Calculated properties

1. HfZrC2 [P4/mmm]: PET-OMat-S (machine-learned potential) V/N 13 Å^3/atom
2. Rh₂SrGe₂ [I4/mmm]: r2SCAN+rVV10 V/N 19 Å^3/atom
3. tetragonal PbTiO3 [P4mm], at 5 GPa: LDA V/N 12 Å^3/atom; vs experiment: PbTiO3 (P4mm) at ambient pressure: volume 12.66 Å³/atom (90 K, diffraction)
4. rock-salt LiCl [Fm-3m]: GGA-PBEsol V/N 16 Å^3/atom; vs experiment: volume 17.00 Å³/atom (diffraction)
5. Al₂Ti₄CN [P3̄m1]: SevenNet-0 (machine-learned potential) V/N 14 Å^3/atom
6. TaWTiC [P6̄m2]: GGA-PBEsol V/N 14 Å^3/atom
7. L12 SnPt₃: LDA V/N 16 Å^3/atom; vs experiment: volume 16.00 Å³/atom (diffraction)
8. NbP [I41md]: r²SCAN V/N 16 Å^3/atom
9. cubic ReO₃, 10 GPa: GGA-PBEsol V/N 13 Å^3/atom; vs experiment: ReO3 (Pm-3m) at ambient pressure: volume 13.02 Å³/atom (diffraction)
10. MgCu2-type Al₂Sr [Fd3̄m]: PET-OMAD-S (machine-learned potential) V/N 23 Å^3/atom
11. wurtzite BP [P6₃mc], (0001) plane strained biaxially by +1%: GGA-PBEsol V/N 12 Å^3/atom; vs experiment: unstrained BP (F-43m): volume 11.77 Å³/atom (diffraction)
12. bct Sn [I4/mmm]: r²SCAN V/N 27 Å^3/atom; vs experiment: volume 29.51 Å³/atom (diffraction)
13. AlYN₂ [P3m1], (0001) plane strained biaxially by +2%: LDA V/N 14 Å^3/atom
14. LiBaAs [P-6m2]: LDA V/N 26 Å^3/atom
15. SnGaSrH [P3m1]: GGA-PBEsol V/N 21 Å^3/atom; vs experiment: volume 22.59 Å³/atom (diffraction)
16. AlBN₂ [R3m], (0001) plane strained biaxially by -1.5%: GGA-PBEsol V/N 8 Å^3/atom
17. L11 PtCu [R-3m]: GGA-PBEsol V/N 13 Å^3/atom
18. SrSi [Cmcm]: GGA-PBEsol V/N 27 Å^3/atom; vs experiment: volume 27.64 Å³/atom (diffraction)
19. rock salt SrS [Fm3̄m]: PET-OMAD-S+D3(BJ) (machine-learned potential) V/N 26 Å^3/atom; vs experiment: volume 27.27 Å³/atom (diffraction)
20. sphalerite (ZnS), (001) plane strained biaxially by +0.8%: SevenNet-l3i5 (machine-learned potential) V/N 20 Å^3/atom; vs experiment: unstrained ZnS (F-43m): volume 19.78 Å³/atom (diffraction)
21. Au [Fm-3m]: PW91 V/N 18 Å^3/atom; vs experiment: volume 16.96 Å³/atom (diffraction)
22. delta-TiN: GGA-PBEsol V/N 9 Å^3/atom; vs experiment: volume 9.49 Å³/atom (diffraction)
23. wurtzite ZnO [P63mc]: GGA-PBE V/N 12 Å^3/atom; vs experiment: volume 11.90 Å³/atom (293 K, diffraction)
24. CoTa₂ [I4/mcm]: GGA-PBEsol V/N 15 Å^3/atom; vs experiment: volume 15.49 Å³/atom (diffraction)
25. Ga₃PN₂ [I4̄m2]: MACE-MPA-0 (machine-learned potential) V/N 14 Å^3/atom
26. Al₂GaN₃ [I4̄m2]: GGA-PBEsol V/N 11 Å^3/atom
27. O3-RhNaO₂ [R3̄m]: PET-OMat-S (machine-learned potential) V/N 11 Å^3/atom; vs experiment: volume 10.75 Å³/atom (diffraction)
28. rock salt MgSe [Fm3̄m], ε_[110] = +3%, uniaxial: GGA-PBEsol V/N 21 Å^3/atom
29. B1 AgCl: PET-OMAD-S (machine-learned potential) V/N 20 Å^3/atom; vs experiment: volume 21.33 Å³/atom (diffraction)
30. RuWN [R3m]: r²SCAN V/N 12 Å^3/atom
31. HfWCN [P3m1]: GGA-PBEsol V/N 11 Å^3/atom
32. Ni₂ZrSi₂ [Fmmm]: GGA-PBEsol V/N 13 Å^3/atom; vs experiment: Ni2ZrSi2 (I4/mmm): volume 13.61 Å³/atom (diffraction)